First-principles data

1. K2AuAsS4 in P21/m: DFT-HSE06 calculated widest DOS gap near the Fermi level E_F 1.927 eV, calculated gap between the highest occupied and lowest unoccupied levels 1.927 eV
2. Mn2Cr3GaS8 in No. 166: DFT-HSE06 calculated widest DOS gap near the Fermi level E_F 1.273 eV, calculated gap between the highest occupied and lowest unoccupied levels 1.273 eV, max. atomic spin moment m_s 4.284 Bohr magnetons
3. TlGaO2 in No. 46, Tl-site Mg, 1 of 8 replaced: HSE03 calculated widest DOS gap near the Fermi level E_F 1.857 eV, calculated gap between the highest occupied and lowest unoccupied levels 0.494 eV, total magnetic moment per cell 1 Bohr magnetons, max. atomic spin moment m_s 0.092 Bohr magnetons
4. Rb2KVOF5 in No. 107, Rb-site Na, 1 of 6 replaced: DFT-HSE06 (remark: doubtful) calculated widest DOS gap near the Fermi level E_F 3.812 eV
5. M'-yttrium tantalate in No. 13, O-site Se (4-fold site), doped with 12.5% selenium: AM05+SOC calculated widest DOS gap near the Fermi level E_F 2.838 eV, calculated gap between the highest occupied and lowest unoccupied levels 2.838 eV; vs experiment: YTaO4 (P2/c): optical gap 5.1 eV (at an unstated temperature, from absorption and luminescence, on a powder)
6. ordered CdS0.6Te0.4 in No. 160, S-site I (site 2 of 3), 1 of 12 replaced: DFT-HSE06 calculated widest DOS gap near the Fermi level E_F 0.485 eV, calculated gap between the highest occupied and lowest unoccupied levels 0.000 eV; vs experiment: CdS0.6Te0.4 (alloy): optical gap 1.54 eV (film, direct allowed transition, Tauc plot)
7. TlCoBiCl6 in No. 149, Cl-site O, 1 of 18 replaced: HISS calculated widest DOS gap near the Fermi level E_F 2.887 eV, calculated gap between the highest occupied and lowest unoccupied levels 2.887 eV, total magnetic moment per cell 10 Bohr magnetons, max. atomic spin moment m_s 2.938 Bohr magnetons
8. CaGeO3 perovskite in Pnma, Cr substituting for Ge, 1 in 8: DFT-HSE06 calculated widest DOS gap near the Fermi level E_F 2.568 eV, calculated gap between the highest occupied and lowest unoccupied levels 2.568 eV, total magnetic moment per cell 2 Bohr magnetons, max. atomic spin moment m_s 1.772 Bohr magnetons
9. GaAlS2Se in No. 8, neutral vacant Al site, calculated in a cell of 30 atoms: PBE0 calculated widest DOS gap near the Fermi level E_F 1.561 eV, calculated gap between the highest occupied and lowest unoccupied levels 0.000 eV
10. MgGeP2O8 in C2/m, neutral Mg-on-Ge antisite, 48-atom cell: DFT-HSE06 calculated widest DOS gap near the Fermi level E_F 4.260 eV, calculated gap between the highest occupied and lowest unoccupied levels 1.112 eV, total magnetic moment per cell 2 Bohr magnetons, max. atomic spin moment m_s 0.450 Bohr magnetons
11. lithium indium tungstate in No. 15, neutral vacant W site, calculated in a cell of 48 atoms: rMS-RPBEl calculated widest DOS gap near the Fermi level E_F 2.401 eV, calculated gap between the highest occupied and lowest unoccupied levels 2.401 eV
12. ilmenite nickel titanate in No. 148, Ti-site Mo, 1 of 8 replaced: r2SCAN+rVV10 (remark: not the ground state; doubtful) calculated widest DOS gap near the Fermi level E_F 1.073 eV, calculated gap between the highest occupied and lowest unoccupied levels 0.405 eV
13. spinel nickel germanate, Ge-site vanadium, 1 of 4 replaced: PBEsol+U (remark: doubtful) calculated widest DOS gap near the Fermi level E_F 1.290 eV
14. BeHg3S4 in I-42m, Cd substituting for Hg (site 1 of 2), 1 in 24: M06 calculated widest DOS gap near the Fermi level E_F 2.314 eV, calculated gap between the highest occupied and lowest unoccupied levels 2.314 eV
15. InGa6P7 in No. 44, neutral P self-interstitial, calculated in a cell of 28 atoms: DFT-HSE06 calculated widest DOS gap near the Fermi level E_F 0.299 eV, calculated gap between the highest occupied and lowest unoccupied levels 0.000 eV
16. ordered In0.5Al0.5B2N3 in No. 156, Al-site Ga, 1 of 4 replaced: r2SCAN+rVV10 calculated widest DOS gap near the Fermi level E_F 0.337 eV, calculated gap between the highest occupied and lowest unoccupied levels 0.337 eV